monoclinic Mo$_{12}$Ge$_{12}$Si$_{12}$H [Pm], spin polarisation off
functional: r2SCAN
volume per atom: 15 A^3/atom

cubic Ba$_2$MgMoO$_6$ [Fm$\bar{3}$m]
functional: r2SCAN+rVV10
volume per atom: 13 A^3/atom

BaSr3Te2Se2 [P4/nmm]
functional: HSEsol
volume per atom: 34 A^3/atom

monoclinic caesium lithium tungstate [Cc]
functional: r2SCAN
volume per atom: 21 A^3/atom

triclinic Cs$_2$Mg$_{25}$H$_{52}$ [P1]
functional: r2SCAN+rVV10
volume per atom: 11 A^3/atom

trigonal Ni$_8$Ge$_8$Te$_7$SeO$_{48}$ [P312]
functional: r2SCAN+U
volume per atom: 10 A^3/atom

Bi2O3 [C2]
functional: HSE06
volume per atom: 19 A^3/atom
expt.: Bi2O3 (P-421c): volume 16.88 Å³/atom (diffraction)

Pd3Pb [Pm-3m]
functional: r2SCAN
volume per atom: 17 A^3/atom
expt.: volume 16.16 Å³/atom (diffraction)

Ni8CrNb15O48 [P1]
functional: r2SCAN+U
volume per atom: 11 A^3/atom

rhombohedral molybdenum(VI) oxide [R3c]
functional: r2SCAN+U
volume per atom: 13 A^3/atom
expt.: MoO3 (Pnma): volume 12.69 Å³/atom (diffraction)

cubic palladium disulfide [Fd$\bar{3}$m]
functional: r2SCAN+rVV10
volume per atom: 20 A^3/atom
expt.: PdS2 (Pbca): volume 18.99 Å³/atom (diffraction)

Mg6VMn3Fe5H30 [P1]
functional: r2SCAN
volume per atom: 7 A^3/atom